First-principles data

Within r2SCAN+D4, In₂O₃ (indium oxide) in Pbcn (+0.75% uniaxial strain along [010]) (remark: without LO-TO splitting) is found to have a maximum zone-center phonon frequency (no LO-TO splitting) of 622 cm-1. When In2O3 (Ia-3) is measured, the highest zone-centre phonon is 636 cm⁻¹ (at 10 K, by Raman spectroscopy, on a single crystal).

GaYCu₂Se₄ in I4̄2m was studied in DFT (PBEsol) (remark: doubtful), where its static dielectric constant κ equals 12.3.

YOH in R3̄m was studied in r2SCAN+D3(BJ), where its mean atomic volume equals 12.5 A^3/atom.

Within DFT (r2SCAN), Ba2LaBiO6 in R-3 is found to have a mean atomic volume of 17.1 A^3/atom.